First-principles data

Q: What does MACE-MPA-0 (machine-learned potential) give for triclinic AlIn3Ga2As6 (#1)?
A: The bulk modulus is 58 GPa.

Task: estimate the MACE-MPA-0 (machine-learned potential) result for TiCrC2 (R-3m).
Answer: bulk modulus 276 GPa

Q: What does PET-MAD-S 1.6 (machine-learned potential) give for In2Al2AsPSb2 (Pm)?
A: The bulk modulus is 55 GPa.

Task: estimate the MACE-MPA-0 (machine-learned potential) result for tetragonal Fe4AsP (#99) (remark: not the ground state).
Answer: bulk modulus 123 GPa

Q: What does PET-OMat-S (machine-learned potential) give for Pb4CdSTe4 (R3m)?
A: The bulk modulus is 39 GPa.

Q: What does Stillinger-Weber (force field) give for HgZn7Se4S4 (Pm)?
A: The bulk modulus is 79 GPa.

Task: estimate the PBEsol result for rock salt ZnO.
Answer: bulk modulus 187 GPa
As measured, it has a bulk modulus of 202.5 GPa (powder, 300 K, high-pressure X-ray diffraction).

Q: What does PET-OMAD-S (machine-learned potential) give for orthorhombic Zn3Ag5 (#38)?
A: The bulk modulus is 110 GPa.